According to GGA-PBEsol, chalcopyrite CdSiAs2 has a single-crystal elastic constant C44 of 44.07 GPa, a VRH Poisson's ratio of 0.292, a longitudinal sound velocity v_l (polycrystalline) of 4.657 km s⁻¹, a transverse acoustic velocity v_T in polycrystalline form of 2.523 km s⁻¹ and a θ_D from elastic constants of 292.0 K.
According to GGA-PBE, a strontium-on-lanthanum substitution (Sr_La) in CaCu5-type LaCu5 (on 1 of 6 sublattice sites) has a lattice parameter along the a axis of 5.218 Å, a cell parameter along the c axis of 4.125 Å, an average nearest-neighbor distance at the 18-coordinate dopant site of 3.239 Å and a volumetric strain based on volume per atom of 0.289 %.
At the SevenNet-l3i5+D3(BJ) (machine-learned potential) level, ordered ZrNCl0.5Br0.5 (#160) (remark: without LO-TO splitting) shows a highest Γ-point phonon frequency of 642 cm^-1.
According to GGA-PBEsol, a PbSn(1 0 0) slab (#51) (d_slab = 11.9 Å) has a N(E) within ~0.2 eV of E_F of 0.428 states/eV per atom.
According to GGA-PBE, NbFe6Ge6 (P6/mmm) has a N(E) within ~0.4 eV of E_F of 0.859 states/eV per atom, a spin polarisation near the Fermi level of -22.65 % and a largest single-site spin moment (m_max) of 1.993 Bohr magnetons. When NbFe6Ge6 (P6/mmm) is measured, the ordered moment is 2.05 μB (for Fe, 2 K, powder neutron diffraction).
According to GGA-PBEsol, a neutral missing carbon atom (Va_C) (next to 2 Nb, 1 Ta and 3 V) in VTaNbC3 (#2) (24-atom simulation cell, with respect to the elemental phases) has a defect formation energy of -0.10 eV.
According to GGA-PBE, a zinc-on-indium substitution (Zn_In) (11-fold site) in Pd2In3 (#164) (on 1 of 18 sublattice sites) has a lattice parameter along the a axis of 4.595 Å, a cell parameter along the c axis of 5.599 Å, an average nearest-neighbor distance at the 11-coordinate dopant site of 2.992 Å and a volumetric strain based on volume per atom of -1.031 %.
According to PW91, AgInTe2 (#160) has a density of states at the Fermi level of 0.169 states/eV per atom and a ⟨v_F⟩ of 3.877 10⁵ m/s.